{"compound": "rhombohedral MoS₂", "system": "2D slab, 2-layer-thick film", "method": "revPBE", "remark": "doubtful", "E_vac − E_VBM [eV]": 5.33, "measured": "MoS2 (2H monolayer, P63/mmc): ionisation energy = 6.02 eV (monolayer, UPS)"}
{"compound": "InAlS3", "space_group": "R-3", "method": "DFT (PBE)", "lattice constant a [angstrom]": 6.344, "unit-cell edge length c [angstrom]": 17.30, "density ρ [g/cm^3]": 3.933, "mean nearest-neighbor separation [angstrom]": 2.449, "shortest interatomic distance d_min [angstrom]": 2.422}
{"compound": "AuCu3-type YIn₃", "space_group": "Pm-3m, #221", "system": "(111) surface plane, 10.5 Å thick layer", "method": "WC", "remark": "doubtful", "electronic DOS in a window of about ±0.2 eV centered on the Fermi energy [states/eV per atom]": 0.484}
{"compound": "GaAl4Sb5", "space_group": "Imm2", "method": "DFT (r2SCAN)", "formation energy [eV/atom]": -0.26}
{"compound": "In₅AlAs₂Sb₄", "space_group": "Pm, #6", "method": "DFT (PBEsol)", "remark": "doubtful: it includes the strain energy of another functional's geometry", "formation energy [eV/atom]": -0.11}
{"compound": "GaBi₂SbTe₆", "system": "2D slab", "method": "PW91", "remark": "doubtful: it includes the strain energy of another functional's geometry", "alloy formation energy referenced to the corresponding Bi₃SbTe₆ and Ga₃SbTe₆ sheets [meV/atom]": 36.33}
{"compound": "Na₂GaAlO₄", "space_group": "C2/m, #12", "system": "neutral O monovacancy (next to 2 Al and 1 Ga), pure-element reservoirs, 32-atom supercell", "method": "SevenNet-l3i5 (machine-learned potential)", "formation energy [eV]": 6.09}
{"compound": "GeSi₄C", "space_group": "P3m1, #156", "system": "(11-20) surface plane, 5.4 Å thick layer", "method": "DFT (r2SCAN)", "remark": "doubtful: it includes the strain energy of another functional's geometry", "surface energy γ [J m-2]": 0.91}
{"compound": "As₄S₃Se₃", "space_group": "Cm, #8", "system": "2D slab, 2-layer-thick film", "method": "PBE+D3(BJ)", "remark": "doubtful", "directionally averaged hole effective mass (harmonic mean) [mₑ]": 0.409}
{"compound": "Ta₃Nb₂C₅", "space_group": "R-3m, #166", "system": "B atom occupying a C lattice site (next to 6 Nb), 20% B substitution", "method": "DFT-LDA", "electronic DOS in a window of about ±0.4 eV centered on the Fermi energy [states/eV per atom]": 0.329}
{"compound": "CrBr₃", "system": "2D slab", "method": "HSEsol", "net magnetic moment μ [μB per atom]": 0.75}
{"compound": "TaSi", "space_group": "P63/mmc", "system": "(0001) surface, 14.8 Å film", "method": "DFT (PBEsol)", "theoretical bandgap [eV]": 0.00}